Formula  Symmetry  System  Functional  Remark  Result  experimental value
CoPdSn2  P-3m1  -  vdW-DF  -  enthalpy of formation -0.10 eV atom⁻¹  -
AuAg<sub>7</sub>  C2/m  -  SevenNet-0 (machine-learned potential)  without LO-TO splitting  highest-frequency Γ mode without LO–TO splitting 151 cm-1  -
BiO<sub>2</sub>  C2/c  -  PBEsol  -  lattice constant a 12.30 Å; unit cell dimension b 5.209 Å; length of lattice vector c 5.582 Å; crystal density 9.446 g/cm3; average nearest-neighbor distance 2.118 Å; lattice parameter β (conventional cell) 108.7 °  a = 12.367, b = 5.118, c = 5.567 Å (powder diffraction, on the paper's own axes)
Pd<sub>6</sub>FeMg  P4/mmm  -1% equibiaxial strain in (001)  MVS  -  net spin moment 0.56 μB/atom  -
C<sub>2</sub>H<sub>14</sub>F<sub>4</sub>O<sub>5</sub>SeZr  P-1  -  r²SCAN+D3(BJ)  doubtful  harmonic mean of the directional hole effective masses 6.988 m_e  -
Ni<sub>2</sub>Mo<sub>2</sub>W  I4mm  -2.4% strain along [001], no Poisson relaxation  WC  -  mean density of states in a window of roughly ±0.2 eV centred on E<sub>F</sub> 0.337 states/eV per atom  -
Ni<sub>3</sub>Rh<sub>3</sub>Fe  I4mm  -  r²SCAN  -  mean density of states in a window of roughly ±0.2 eV centred on E<sub>F</sub> 1.055 states/eV per atom; spin polarisation near the Fermi level -29.80 %; maximum site-projected spin moment 3.164 Bohr magnetons  -
InTe<sub>2</sub>  Pa-3  -  r²SCAN+D3(BJ)  -  mean density of states in a window of roughly ±0.4 eV centred on E<sub>F</sub> 0.482 states/eV per atom; total-energy difference E − E_Cmcm 110.5 meV/atom  -
Ir<sub>4</sub>Nb<sub>3</sub>HfCa<sub>2</sub>  C222  -  TPSS  -  mean density of states in a window of roughly ±0.2 eV centred on E<sub>F</sub> 0.395 states/eV per atom  -
AgLa<sub>3</sub>O<sub>6</sub>  P2/m  in the La<sub>3</sub>CuO<sub>6</sub> lattice  HSE06  -  calculated band-gap energy 2.50 eV  -
NaAu3HfTe4  P-43m  +2.4% biaxial strain in the (001) plane  r²SCANh  -  calculated minimum direct band gap 1.553 eV  -
C40 TiSi2  P6222  +1% uniaxial strain along [1-100]  revTPSS  -  calculated band-gap energy 0.00 eV  unstrained TiSi2 (face-centred orthorhombic, Fddd): band gap = 0 eV (a metal, no gap)
MgCu2O3  Pmmn  -0.5% uniaxial strain along [100]  r²SCAN  -  lattice constant a 4.007 Å; unit cell dimension b 9.348 Å; length of lattice vector c 3.168 Å; crystal density 5.580 g/cm3; average nearest-neighbor distance 1.935 Å; min. Cu–1NN distance 1.906 Å  MgCu2O3 (Pmmn): a = 4, b = 9.35, c = 3.19 Å (diffraction, on the paper's own axes)
PdLi<sub>2</sub>Se<sub>2</sub>  Cmc2<sub>1</sub>  -  PBEsol  -  crystal density 5.143 g/cm3; average nearest-neighbor distance 2.537 Å; lattice constant a 3.670 Å; unit cell dimension b 9.237 Å; length of lattice vector c 10.60 Å; mean radius of the first coordination shell around the lithium site 2.829 Å  -
C<sub>10</sub>H<sub>4</sub>Cl<sub>4</sub>N<sub>2</sub>O<sub>2</sub>  C2/c  -  r²SCAN+D3(BJ)  -  calculated minimum direct band gap 2.999 eV  -
C14H8O2  P21/c  at 0.5 GPa  r²SCAN+D3(BJ)  -  average electron effective mass 2.64 m_e  -
Ni<sub>2</sub>Pd<sub>3</sub>RuSi<sub>3</sub>  Amm2  -  PBEsol  -  cell volume per atom 12.8 Å³ per atom  -
PdCoSrO<sub>6</sub>  P312  -  r²SCAN  -  calculated band-gap energy 0.00 eV  -
ordered Zr<sub>1.5</sub>Ti<sub>0.5</sub>CPb  P3m1  -  HSE06  -  lowest Γ-point phonon frequency excluding acoustic modes (imaginary reported as negative) 46.16 cm-1  -
PtNb  Pmma  -  rSCAN  -  mean density of states in a window of roughly ±0.2 eV centred on E<sub>F</sub> 0.821 states/eV per atom; average v<sub>F</sub> 4.259 10⁵ m/s  -
CaSi<sub>2</sub>O<sub>5</sub>  C2/c  in the CaGe<sub>2</sub>O<sub>5</sub> lattice  HSE06+BSE  -  E<sub>B</sub> of the lowest-lying direct exciton 0.756 eV; n at 589 nm including e–h interaction 1.777  -
Au2CoSn  P4/mmm  -  PBEsol  -  enthalpy of formation 0.19 eV atom⁻¹  -
ordered TlAgSe<sub>0.5</sub>S<sub>0.5</sub>  Pmma  -  MACE-MPA-0 (machine-learned potential)  -  energy relative to the P4mm ordering 2.908 meV/atom  -
GaPt<sub>2</sub>Fe  I4/mmm  uniaxial strain ∥ [001]: -2%  PBEsol  -  calculated band-gap energy 0.00 eV  -